DFT results

pyrite-type RuS2 [Pa-3] | rev-vdW-DF2 | volume 15 Å³ per atom [experiment: volume 14.72 Å³/atom (diffraction)]
(0001)-oriented In₄CdAs₄Te surface [P-3m1] | r2SCAN+rVV10 | work function 6.2 eV
Ba₄KO₄ [I4/m] | DFT-r2SCAN (remark: the magnetic order is undecided) | largest atomic moment 0.05 μB | magnetisation 0.05 T
(1 1 0)-oriented ZnOsWMg surface [F-43m] | DFT-r2SCAN | surface energy 2.1 J/m²
ZrPb₂O₆ [Pbcn] | DFT-r2SCAN | density 8.35 g/cm³ | energy above competing phases 23 meV/atom | cohesive energy 5.02 eV/atom
NiCuO₂ [C2/m] | r2SCAN+U+rVV10 | formation energy -1.0 eV per atom
TlZr₄C₂ [P6₃/mmc] | DFT-r2SCAN | calculated band gap 0.0 eV
magnesium molybdate [P-1] | r2SCAN, quasi-harmonic to first order | mean linear thermal expansion at 300 K by r2SCAN 10.8 10⁻⁶/K | mean linear thermal expansion from 300 to 1000 K by r2SCAN 12.5 10⁻⁶/K | mean Grüneisen parameter at 300 K by r2SCAN 0.74 | thermal pressure coefficient at 300 K by r2SCAN 1.69 MPa/K
In₂Li₂TeSe₃ [Pm] | r2SCAN+rVV10 | net magnetic moment 0.0 μB per atom
Mn2IrB2 [Cmmm] | DFT-r2SCAN | largest atomic moment 2.83 μB | magnetisation 0.00 T | size of the spin polarisation at Fermi level 0.00 % | lead of parallel spins over the best other order -12 meV per magnetic atom
zinc metavanadate [Cmce] | DFT-r2SCAN | density 3.78 g/cm³ | energy above competing phases 17 meV/atom | cohesive energy 5.41 eV/atom [experiment: ZnV2O6 (C2): density 4350 kg/m³]
HgCd2F6 [Immm], (101) surface | r2SCAN+rVV10 | surface energy 0.6 J/m²
(2 2 1)-oriented Pd₅Ti₂ surface [C2/c] | DFT-r2SCAN | work function 4.4 eV
W₂KO₆ [Cmmm] | DFT-r2SCAN | formation energy -2.3 eV per atom
tantalum oxide triiodide [C2/m] | r2SCAN+rVV10 | volume 31 Å³ per atom
WMnAcKO₆ [R3] | DFT-r2SCAN | formation energy -2.7 eV per atom
(-1 2 2)-oriented Tl₄SiCS₆ surface [P-1] | r2SCAN+rVV10 | surface energy 0.3 J/m²
(0 2 1)-oriented ZrGeSi surface [Cmcm], slab: large | DFT-r2SCAN | adsorption energy of H by r2SCAN -0.19 eV
thortveitite-type magnesium diarsenate [C2/m] | r2SCAN, harmonic | lowest optical phonon at Γ (negative if imaginary) by r2SCAN -83 cm⁻¹ | highest phonon at Γ without the LO shift by r2SCAN 1006 cm⁻¹ | lowest phonon among the waves that double the cell (negative if imaginary) by r2SCAN -74 cm⁻¹ | most imaginary phonon (negative, or 0 if there is none) by r2SCAN -83 cm⁻¹ | top of the phonon spectrum by r2SCAN 1079 cm⁻¹ [experiment: highest zone-centre phonon 1006 cm⁻¹ (powder, highest infrared absorption maximum)]
CuGe2BP4 [I-4] | r2SCAN+rVV10 | net magnetic moment 0.0 μB per atom
Ac6AgS4 [I4/mmm] | r2SCAN+rVV10 | volume 31 Å³ per atom
tin(II) tungstate [C2/c] | DFT-r2SCAN (remark: without LO-TO splitting) | highest zone-center phonon frequency 936 cm⁻¹ [experiment: SnWO4 (Pnna): highest zone-centre phonon 778 cm⁻¹ (powder, micro-Raman spectroscopy)]
Bi₃SbS₆ [Pmc2₁] | DFT-HSE06 | calculated band gap 1.9 eV
AlCu₃Te₃ [Pnma] | DFT-r2SCAN | formation energy -0.2 eV per atom
K2TiO3 [Cmce], (001) surface | DFT-r2SCAN | surface energy 0.4 J/m²
Ta3Pt3WSe6S8 [P312] | DFT-r2SCAN | net magnetic moment 0.0 μB per atom
(3 1 1)-oriented La₂BaO₄ surface [Fd-3m] | DFT-r2SCAN | ionization potential 3.4 eV
Bi2Sn2O7 [P212121] | DFT-HSE06 | calculated band gap 3.8 eV [experiment: Bi2Sn2O7 (phase not stated): optical gap 2.79 eV (powder, direct-transition Tauc plot, UV-vis diffuse reflectance)]
Al8C3N4 [Cm] | DFT-r2SCAN | formation energy -0.9 eV per atom
CdCa₂As₂ [Cmc2₁], neutral cadmium vacancy, Cd-rich | DFT-r2SCAN | formation energy 2.2 eV
As₁₅Te₂S₁₆Br₁₅ [P1], no spin | HSE06+D3 | formation energy -0.3 eV per atom
fluorite-type plumbic oxide | DFT-r2SCAN | volume 13 Å³ per atom [experiment: PbO2 (P42/mnm): volume 13.88 Å³/atom (diffraction)]